Computed values

Task: estimate the TPSS result for Ga2AlB2As5 (Cm) (-1% biaxial strain in the (010) plane).
Answer: calculated VBM–CBM gap 0.56 eV

Q: What does HSE give for CuInSe2 (R3m)?
A: The DOS within ~0.4 eV of E_F is 0.062 states/eV per atom.

Q: What does PET-OMat-S (machine-learned potential) give for Sc2PBi (No. 194)?
A: The ΔE_f is -1.08 eV atom⁻¹.

Task: estimate the DFT-LDA result for CuAu-type PtNi.
Answer: DOS within ~0.4 eV of E_F 1.742 states/eV per atom, spin polarization near E_F -13.18 % and highest spin magnetic moment among all atomic sites 0.326 μB
When Ni0.5Pt0.5 (alloy, Fm-3m) is measured, the ordered moment is 0.28 μB (for Ni, magnetic diffuse neutron scattering).